In experiments on BiFeO3 (R3c), the ordered moment is 3.75 μB (R3c, for Fe).
Task: estimate the B3LYP result for rhombohedral bismuth ferrite.
Answer: theoretical widest gap near the Fermi level 3.625 eV, theoretical gap between filled and empty levels 3.625 eV and largest spin moment on one atom 4.040 μB

Q: What does DFT-r2SCAN give for Al7P3As2Sb2 (R3m, no. 160)?
A: The theoretical widest gap near the Fermi level is 0.620 eV and the theoretical gap between filled and empty levels is 0.620 eV.

Measurements on undoped MgSiN2 (wurtzite-type superstructure, orthorhombic, Pna21) find a band gap of 5.6 eV (powder, X-ray absorption and emission spectroscopy).
Q: What does vdW-DF-C09 give for zinc at the magnesium position in β-NaFeO2-type magnesium silicon nitride (1 in 8)?
A: The theoretical widest gap near the Fermi level is 3.847 eV and the theoretical gap between filled and empty levels is 3.847 eV.

When unstrained TiS2 (CdI2 type, P-3m1) is measured, the band gap is 0.3 eV (single crystal).
Task: estimate the DFT-HSE06 result for 1T-titanium disulfide (P-3m1, no. 164) (under +1% of biaxial strain in the (0001) plane).
Answer: theoretical widest gap near the Fermi level 0.591 eV and theoretical gap between filled and empty levels 0.591 eV